First-principles data

Q: What does r2SCAN+rVV10 give for Ta2AgPdAl2 (space group #12)?
A: The density of electronic states g(E) within roughly 0.2 eV on either side of the Fermi level is 0.613 states/eV per atom.

Q: What does DFT (PBEsol) give for SrCaMgAsSb (space group #36)?
A: The effective mass of electrons is 0.28 m_0.

Q: What does DFT (r2SCAN) give for LiRh2Sn (space group Fm-3m) (remark: without LO-TO splitting)?
A: The maximum zone-center phonon frequency (no LO-TO splitting) is 394 cm^-1.

Q: What does MACE-MPA-0 (machine-learned potential) give for CsCoS2 (space group Immm) (-3.6% uniaxial strain along [001]) (remark: doubtful: it relaxed to a cell whose proportions differ from the given one's by over 8%; without LO-TO splitting)?
A: The maximum zone-center phonon frequency (no LO-TO splitting) is 313 cm^-1.

Q: What does DFT (PBEsol) give for TiNb5 (space group #65) (at 2.5 GPa)?
A: The computed bandgap is 0.00 eV.

Task: estimate the MS-PBEl result for Ta10CoCu (space group #12).
Answer: density of electronic states g(E) within roughly 0.4 eV on either side of the Fermi level 0.722 states/eV per atom, spin polarisation near the Fermi level 1.27 % and max. atomic spin moment ms 1.381 Bohr magnetons

Task: estimate the PET-MAD-S 1.6 (machine-learned potential) result for IrIn6 (space group #123) (-1.5% biaxial strain in the (110) plane) (remark: without LO-TO splitting).
Answer: maximum zone-center phonon frequency (no LO-TO splitting) 171 cm^-1

Task: estimate the DFT (PBEsol) result for HfZr2Ru3 (space group #123).
Answer: average volume per atom 16.8 Å^3/atom

Task: estimate the HISS result for Sc4Mo2AsTe (space group Cmmm).
Answer: density of electronic states g(E) within roughly 0.2 eV on either side of the Fermi level 0.851 states/eV per atom

Q: What does DFT (PBEsol) give for orthorhombic Cu2GeSe3 (space group #44) (+1% biaxial strain in the (001) plane, other dimensions held)?
A: The lowest zone-center optical phonon frequency (negative if imaginary) is 53.70 cm^-1.

Q: What does GAM give for ordered AlP0.5As0.5 (space group #11) (remark: doubtful)?
A: The average ε∞ is 11.18 and the polarization-averaged long-wavelength refractive index is 3.343.

Task: estimate the hybrid DFT (HSE06) result for Cs2MgPbSe4 (space group I-42m).
Answer: computed lowest direct band-gap energy E_dir 2.120 eV

Q: What does hybrid DFT (HSE06) give for Cu2HgPbS4 (space group I-42m) (+2% biaxial strain in the (001) plane, other dimensions held)?
A: The ΔE vs. the undeformed cell is 7.227 meV per atom and the mean in-plane stress (negative in compression) is 2.499 GPa.

Task: estimate the DFT (r2SCAN) result for AlN (+1.5% shear strain between [0001] and [1-100]).
Answer: mean NN distance 1.884 Å, minimum first-shell coordination distance d_min of Al 1.883 Å and longest Al bond length in the first coordination shell 1.899 Å

Q: What does DFT (PBEsol) give for ordered Mg0.5Hg0.5S (space group #156)?
A: The incompressibility is 58 GPa.

Task: estimate the PET-OMAD-S (machine-learned potential) result for FeB-type LaCu (remark: doubtful: it relaxed to a cell whose proportions differ from the given one's by over 8%).
Answer: Hill shear modulus 13.66 GPa, polycrystalline Young's modulus (Hill) 38.03 GPa, Poisson's ratio (Voigt–Reuss–Hill average) 0.392, vL (polycrystal) 3.262 km s⁻¹, polycrystalline transverse sound velocity 1.376 km s⁻¹ and Debye temperature (elastic) 162.2 K

Task: estimate the PET-OMat-S (machine-learned potential) result for ZnGeN2 (space group #166).
Answer: average volume per atom 9.9 Å^3/atom
In the lab, ZnGeN2 (Pna21) shows a volume of 11.40 Å³/atom (diffraction).

Q: What does DFT (r2SCAN) give for Tl3TaS4 (space group I-43m) (remark: without LO-TO splitting)?
A: The maximum zone-center phonon frequency (no LO-TO splitting) is 428 cm^-1.

Task: estimate the hybrid DFT (HSE06) result for CuAlSnS4 (space group #82) (on the lattice of CuAlSnSe4).
Answer: computed bandgap 2.27 eV

Q: What does DFT (PBEsol) give for SnSi5 (space group #36)?
A: The enthalpy of formation is 0.18 eV/atom.

Q: What does optPBE-vdW give for KBaAs (space group #194)?
A: The average volume per atom is 33.9 Å^3/atom.

Q: What does DFT (r2SCAN) give for Na4Ta3NbO12 (space group Im-3m) (remark: doubtful)?
A: The effective mass of electrons is 0.43 m_0.

Q: What does DFT (PBEsol) give for Ge5Si (space group #119) (+1.6% biaxial strain in the (001) plane)?
A: The computed lowest direct band-gap energy E_dir is 0.185 eV.

Task: estimate the DFT (r2SCAN) result for MgZn4 (space group I4/m).
Answer: intrinsic resistivity at 300 K 9.9 μΩ-cm

Q: What does PET-OMAD-S (machine-learned potential) give for Nb2Co (space group I4/mcm) (+3% biaxial strain in the (110) plane, other dimensions held)?
A: The ΔE vs. the undeformed cell is 30.69 meV per atom and the mean in-plane stress (negative in compression) is 10.28 GPa.

Q: What does r2SCAN+D3(BJ)-ATM give for BaCdLa2O5 (space group #71)?
A: The effective mass of electrons is 0.81 m_0.

Q: What does DFT (r2SCAN) give for Ta4SiC (space group #10)?
A: The average volume per atom is 15.9 Å^3/atom.

Q: What does DFT (r2SCAN) give for zinc-blende GaN (space group #216) (at 12 GPa) (remark: doubtful: the result may have an error that comes from the set-up or the analysis)?
A: The incompressibility is 240 GPa.
Experimentally, GaN (wurtzite, P63mc) at ambient pressure has a bulk modulus of 195 GPa.

Task: estimate the hybrid DFT (HSE06) result for Hf2Zr2Al3 (space group #191).
Answer: density of electronic states g(E) within roughly 0.2 eV on either side of the Fermi level 0.344 states/eV per atom, Hill shear modulus 92.65 GPa, polycrystalline Young's modulus (Hill) 218.9 GPa, stiffness matrix element C11 251.2 GPa, stiffness matrix element C12 44.61 GPa and stiffness matrix element C13 56.01 GPa

Q: What does DFT (r2SCAN) give for TiCr5 (space group C2/m) (remark: without LO-TO splitting)?
A: The maximum zone-center phonon frequency (no LO-TO splitting) is 364 cm^-1.

Task: estimate the vdW-DF3-opt1 result for Zr2HfIn3 (space group #123).
Answer: average volume per atom 21.2 Å^3/atom

Q: What does optB86b-vdW give for VPdGeSi (space group Pmn21) (on the lattice of HfPdGeSi)?
A: The density of electronic states g(E) within roughly 0.2 eV on either side of the Fermi level is 1.087 states/eV per atom, the spin polarisation near the Fermi level is 48.13 % and the max. atomic spin moment ms is 1.001 Bohr magnetons.